Simulation summary

With DFT-PBEsol, we obtain for monoclinic MgZnAs2O7 [C2/m, No. 12] (C2 order with 67% unlike pairs) (remark: doubtful: the cells may differ in a second way, such as a distortion that only some of them made, so their differences needn't come from the stated change) a theoretical density of 4.500 g/cc and an average nearest-neighbor distance of 1.765 Å.
Calculations on Mg3SbH3 [Pm-3m] with DFT-PBEsol yield a theoretical density of 2.322 g/cc, an average nearest-neighbor distance of 2.605 Å, an a of 5.209 Å and a Sb-site bond length averaged over the 6 nearest neighbours of 2.605 Å.
With DFT-PBEsol, we obtain for trigonal ordered Mg0.5Zn0.5S0.75Se0.25 [P3m1, No. 156] a theoretical density of 3.398 g/cc, an average nearest-neighbor distance of 2.385 Å, an a of 3.932 Å, a unit-cell parameter c of 12.94 Å and a Mg-site bond length averaged over the 4 nearest neighbours of 2.454 Å.
Calculations on tetragonal ordered Li3P0.5As0.5 [P4/mmm, No. 123] with DFT-PBEsol yield a theoretical density of 2.137 g/cc, an average nearest-neighbor distance of 2.680 Å, an a of 3.858 Å, a unit-cell parameter c of 7.702 Å and a Li-site bond length averaged over the 12 nearest neighbours of 2.727 Å.
With PBE+D3(BJ), we obtain for rhombohedral AsSb3STe5 [R3m, No. 160] a theoretical density of 6.394 g/cc, an average nearest-neighbor distance of 2.915 Å, an a of 4.151 Å, a unit-cell parameter c of 57.98 Å and an As-site bond length averaged over the 6 nearest neighbours of 2.911 Å.
With PBE+D3(BJ), we obtain for trigonal niobium disulfide (NbS2) [P-3m1, No. 164] a theoretical density of 4.779 g/cc, an average nearest-neighbor distance of 2.467 Å, an a of 3.317 Å, a unit-cell parameter c of 5.724 Å and a Nb-site bond length averaged over the 6 nearest neighbours of 2.467 Å. Experimentally, NbS2 (P-3m1) has a = 3.42, c = 5.938 Å (film, 293 K, synchrotron powder XRD). Experimentally, NbS2 (rhombohedral, R3m) has a density of 4.4 g/cm³ (298 K).
Calculations on cubic Ta6AlSb [Pm-3, No. 200] with DFT-PBE yield a theoretical density of 14.13 g/cc, an average nearest-neighbor distance of 2.683 Å, an a of 5.255 Å and a Ta-site bond length averaged over the 14 nearest neighbours of 3.054 Å.
Calculations on ω-niobium [P6/mmm, No. 191] with DFT-r2SCAN yield a theoretical density of 8.414 g/cc, an average nearest-neighbor distance of 2.659 Å, an a of 4.887 Å, a unit-cell parameter c of 2.659 Å and a mean distance between the Nb site and its first-shell neighbors of 2.993 Å. When Nb (bc cubic, Im-3m) is measured, the density is 8.57 g/cm³ (293 K).
Calculations on rhombohedral MoSTe [R3m, No. 160] with PBE+D3(BJ) yield a theoretical density of 7.027 g/cc, an average nearest-neighbor distance of 2.515 Å, an a of 3.324 Å, a unit-cell parameter c of 18.94 Å and a Mo-site bond length averaged over the 6 nearest neighbours of 2.565 Å.
Calculations on tetragonal CdN2 [I4/mmm, No. 139] with DFT-PBEsol (remark: doubtful) yield a theoretical density of 1.354 g/cc, an average nearest-neighbor distance of 2.099 Å, an a of 6.099 Å, a unit-cell parameter c of 9.259 Å and a Cd-site bond length averaged over the 10 nearest neighbours of 4.293 Å.
Calculations on wurtzite aluminum phosphide [P63mc, No. 186] with DFT-PBEsol yield a theoretical density of 2.355 g/cc, an average nearest-neighbor distance of 2.365 Å, an a of 3.859 Å, a unit-cell parameter c of 6.337 Å and an Al-site bond length averaged over the 4 nearest neighbours of 2.368 Å. In experiments on AlP (cubic, F-43m), the density is 2.4 g/cm³ (300 K).
With DFT-PBE, we obtain for rhombohedral Sn3C [R3m, No. 160] a theoretical density of 6.438 g/cc, an average nearest-neighbor distance of 2.385 Å, an a of 3.483 Å, a unit-cell parameter c of 27.11 Å and a mean distance between the Sn site and its first-shell neighbors of 2.769 Å.
With DFT-r2SCAN, we obtain for monoclinic VNbS4 [P21/c, No. 14] a theoretical density of 4.029 g/cc, an average nearest-neighbor distance of 2.395 Å, an a of 6.398 Å, a cell length b of 6.088 Å, a unit-cell parameter c of 6.402 Å and a conventional unit cell angle β of 115.9 °.
Calculations on tetragonal SrCaMoO4 [I4mm, No. 107] with DFT-PBE yield a theoretical density of 4.950 g/cc, an average nearest-neighbor distance of 2.104 Å, an a of 3.895 Å, a unit-cell parameter c of 12.72 Å and a Mo-site bond length averaged over the 6 nearest neighbours of 2.006 Å.
With DFT-PBEsol, we obtain for monoclinic Ta2V3CN4 [Cm, No. 8] a theoretical density of 10.23 g/cc, an average nearest-neighbor distance of 2.076 Å, an a of 7.332 Å, a cell length b of 2.842 Å, a unit-cell parameter c of 9.512 Å and a conventional unit cell angle β of 107.4 °.
Calculations on cubic lead zirconate [Pm-3m, No. 221] with DFT-PBE (remark: doubtful) yield a theoretical density of 7.846 g/cc. Experimentally, it has a density of 7.9826 g/cm³ (cubic perovskite, 520 K, X-ray density from lattice constant).
With DFT-PBEsol, we obtain for Cu3Au-type MnPt3 (spins alternating (110) planes) a theoretical density of 18.28 g/cc and an average nearest-neighbor distance of 2.739 Å.
With DFT-PBEsol, we obtain for cubic potassium niobate (KNbO3) [Pm-3m, No. 221] (-1% biaxial strain in the (001) plane) a theoretical density of 4.797 g/cc, an average nearest-neighbor distance of 2.142 Å, a smallest first-neighbour distance of potassium of 2.790 Å, a longest K–neighbour distance in the first coordination sphere of 2.810 Å and an out-of-plane strain normal to (001) of 0.389 %. In the lab, unstrained KNbO3 (cubic perovskite, Pm-3m) shows a density of 4.634 g/cm³ (calculated from crystal structure).
Calculations on half-Heusler TmNiBi with DFT-PBEsol yield a theoretical density of 11.10 g/cc, an average nearest-neighbor distance of 2.768 Å, an a of 6.393 Å and a Bi-site bond length averaged over the 4 nearest neighbours of 2.768 Å. Experiment gives it a = 6.371 Å (polycrystal, powder X-ray diffraction).
With DFT-PBEsol, we obtain for pyrophanite (TiMnO3) [R-3] (remark: not the ground state) a theoretical density of 4.747 g/cc, an average nearest-neighbor distance of 1.925 Å, an a of 5.107 Å, a unit-cell parameter c of 14.01 Å and a Mn-site bond length averaged over the 6 nearest neighbours of 2.142 Å. Experimentally, it has a density of 4.54 g/cm³ (pyrophanite) and a = 5.126 Å (ilmenite).
With r2SCAN+rVV10, we obtain for monoclinic WPtSe4 [P2/m, No. 10] a theoretical density of 8.820 g/cc, an average nearest-neighbor distance of 2.527 Å, an a of 5.688 Å, a cell length b of 3.545 Å, a unit-cell parameter c of 6.491 Å and a conventional unit cell angle β of 91.60 °.
With DFT-PBE, we obtain for antifluorite K2ReCl6 [Fm-3m] (remark: not the ground state) a theoretical density of 3.106 g/cc, an average nearest-neighbor distance of 2.638 Å, an a of 10.07 Å and a mean distance between the Cl site and its first-shell neighbors of 2.374 Å. Experimentally, it has a density of 3.34 g/cm³ and a = 9.88 Å (K2PtCl6 type (J1_1)).
Calculations on CaCdFe5Zn5 [P3m1] with DFT-PBEsol yield a theoretical density of 7.071 g/cc, an average nearest-neighbor distance of 2.526 Å, an a of 4.983 Å, a unit-cell parameter c of 8.285 Å and a mean distance between the Fe site and its first-shell neighbors of 2.491 Å.
With DFT-PBE, we obtain for tetragonal CePd2P2 [I4/mmm, No. 139] a theoretical density of 8.051 g/cc, an average nearest-neighbor distance of 2.519 Å, an a of 4.106 Å, a unit-cell parameter c of 10.15 Å and a Ce-site bond length averaged over the 16 nearest neighbours of 3.189 Å. When it is measured, a = 4.156, c = 9.887 Å (ThCr2Si2 type, X-ray powder diffraction).